How well do first-principles methods describe beta-Ga2O3 (C2/m)?

### Highest zone-center phonon (calculated without LO-TO splitting)
| source | value | notes |
|---|---|---|
| r2SCAN+D4 | 769.6 cm⁻¹ | calculated |
| PET-OMAD-S (machine-learned potential) | 726.3 cm⁻¹ | calculated |
| PET-OMat-S+D3(BJ) (machine-learned potential) | 723.8 cm⁻¹ | calculated |
| r2SCANh | 777 cm⁻¹ | calculated |
| r2SCAN+rVV10 | 768 cm⁻¹ | calculated |
| r2SCAN0 | 798 cm⁻¹ | calculated |
| PBE | 709.8 cm⁻¹ | calculated |
| PBEsol | 732.6 cm⁻¹ | calculated |
| r2SCAN | 761.3 cm⁻¹ | calculated |
| HSE06 | 768 cm⁻¹ | calculated |
| measured | 766.2 cm⁻¹ | beta (monoclinic), single crystal, Raman spectroscopy |

### Volume
| source | value | notes |
|---|---|---|
| PBEsol | 10.58 Å³/atom | calculated |
| r2SCAN | 10.5 Å³/atom | calculated |
| PET-MAD-S 1.6+D3(BJ) (machine-learned potential) | 10.42 Å³/atom | calculated |
| PBEsol, at 300 K with vibrations, on the crystal relaxed again in that | 10.66 Å³/atom | calculated |
| PET-OMat (a learned potential that was trained on PBE), at its own relaxed structure and not DFT's | 11 Å³/atom | calculated |
| r2SCAN+rVV10 | 10.42 Å³/atom | calculated |
| revPBE | 11.19 Å³/atom | calculated |
| revPBE+D3 | 10.78 Å³/atom | calculated |
| PBE+D3 | 10.76 Å³/atom | calculated |
| PBE+D3(BJ) | 10.9 Å³/atom | calculated |
| BEEF-vdW | 11.1 Å³/atom | calculated |
| HSE06 | 10.53 Å³/atom | calculated |
| PBE | 10.97 Å³/atom | calculated |
| LDA | 10.32 Å³/atom | calculated |
| measured | 10.44 Å³/atom | 273 K, diffraction |

### Bulk modulus
| source | value | notes |
|---|---|---|
| vdW-DF3-opt2 | 163 GPa | calculated |
| r2SCAN0 | 198 GPa | calculated |
| PBE | 156 GPa | calculated |
| PBEsol | 169.3 GPa | calculated |
| SCAN | 185 GPa | calculated |
| LDA | 183 GPa | calculated |
| PBE0 | 183 GPa | calculated |
| HSE06+D3 | 188 GPa | calculated |
| revPBE+D3 | 160 GPa | calculated |
| revTPSS | 165 GPa | calculated |
| HSE06 | 181 GPa | calculated |
| r2SCAN | 182 GPa | calculated |
| revPBE | 148 GPa | calculated |
| rVV10 | 154 GPa | calculated |
| measured | 185 GPa | β, single crystal |
| measured | 202 GPa | β |
| measured | 182.6 GPa | single crystal, resonant ultrasound spectroscopy |